Calculated properties

[PET-MAD-S 1.6 (machine-learned potential)] Al2Cu2MgBa (P-3m1, #164): formation energy = -0.2 eV per atom
[DFT (LDA)] Cd3Mg3SeTe5 (P3m1, #156): formation energy = -0.6 eV per atom
[DFT-PBEsol] V3Zn (P4/mmm): formation energy = 0.0 eV per atom
[DFT (r2SCAN)] TaW2MoP4 (Amm2): formation energy = -0.6 eV per atom
[TM] CuPtHf4 (P4/mmm, #123): formation energy = -0.4 eV per atom
[SCAN+rVV10] MnBaCs2Br6 (P-3m1, #164) (remark: doubtful: it includes the strain energy of another functional's geometry): formation energy = -2.0 eV per atom
[DFT (r2SCAN)] Y3ScO6 (R-3): formation energy = -3.9 eV per atom
[vdW-DF-cx] cubic HfCaF6: formation energy = -4.0 eV per atom
[HSE06+D3(BJ)] WMoSe3Te (P3m1): formation energy = -0.6 eV per atom
[PET-OMat-S (machine-learned potential)] ZnCa2N2 (C2/m, #12): formation energy = -0.7 eV per atom [measured: ZnCa2N2 (I4/mmm): formation enthalpy -379 kJ/mol (298 K, calorimetry)]
[AM05] Sb4BNAs4 (I-4): formation energy = 0.3 eV per atom
[DFT (r2SCAN)] TlLiO2 (P3m1, #156): formation energy = -1.3 eV per atom